DFT results

Formula; Symmetry; System; Theory; Remark; Result; experimental value
AlO₆TaZn₂; Fm3̄m; -; PBEsol; -; formation energy per atom -1.91 eV atom⁻¹; -
lanthanum diiodide; -; 2D sheet; PW91; -; density of states within about 0.2 eV of the Fermi energy 0.412 states/eV per atom; -
ordered Zr₀.₂₅Ti₀.₇₅Si; Pmm2; 10 GPa; MACE-MPA-0 (machine-learned potential); doubtful: it relaxed to a cell whose proportions differ from the given one's by over 8%; cell volume per atom 14.1 A^3/atom; -
LaMg₂N₄Ta; I4̄m2; -; PBEsol; -; "unit-cell parameter a 4.461 Å; c-axis length 10.18 Å; calculated density 6.958 g cm⁻³; mean nearest-neighbor separation 2.177 Å"; -
titanium(III) nitride; -; -; PW91; -; cell volume per atom 9.6 A^3/atom; volume 9.49 Å³/atom (diffraction)
O₆Pb₂TaZr; P4/mmm; (001) plane strained biaxially by -2.25%, remaining dimensions unchanged; r²SCAN; -; calculated band gap 0.00 eV; -
Ta2MoVC4; C2/m; +2% biaxial strain in the (001) plane, other dimensions held; RPBE; -; density of states within about 0.2 eV of the Fermi energy 0.419 states/eV per atom; -
PtCo3SiS2; R-3m; -; PBEsol; -; "unit-cell parameter a 4.852 Å; c-axis length 13.44 Å; calculated density 8.438 g cm⁻³; mean nearest-neighbor separation 2.256 Å"; -
La2S3; Pnma; +1% biaxial strain in the (001) plane; LDA; -; "E(ε) − E(0) 1.814 meV per atom; avg. in-plane stress (+ = tension) 1.429 GPa"; -
indium trifluoride; R3̄c; -; PET-OMat-S+D3(BJ) (machine-learned potential); -; cell volume per atom 15.0 A^3/atom; volume 15.19 Å³/atom (diffraction)
Ba₂O₆SbTa; Fm3̄m; -; HSEsol; -; calculated band gap 2.57 eV; -
La₂O₆PbZr; I4̄2m; -; PBEsol; doubtful; harmonic mean of the directional hole effective masses 0.931 m_e; -
CdMg₂O₄Zn; P3m1; P3m1 site ordering, fraction of unlike pairs = 10%; PET-OMat-S (machine-learned potential); -; relative energy taking the P3m1 atomic ordering with 40% unlike-species pairs as zero 2.317 meV per atom; -
Cu2O; Pn-3m; +2.4% biaxial strain in the (001) plane; CHGNet 0.3.0 (machine-learned potential); -; frequency of the lowest Γ-point optical mode (negative values denote imaginary frequencies) 32.97 1/cm; -
CEu₆Mg₅; R3̄c; -; PBE+U; -; cell volume per atom 34.1 A^3/atom; -
ordered Sn₃.₅Ge₁.₅Pb; P3m1; -; MACE-MPA-0 (machine-learned potential); without LO-TO splitting; highest-frequency Γ mode without LO–TO splitting 209 1/cm; -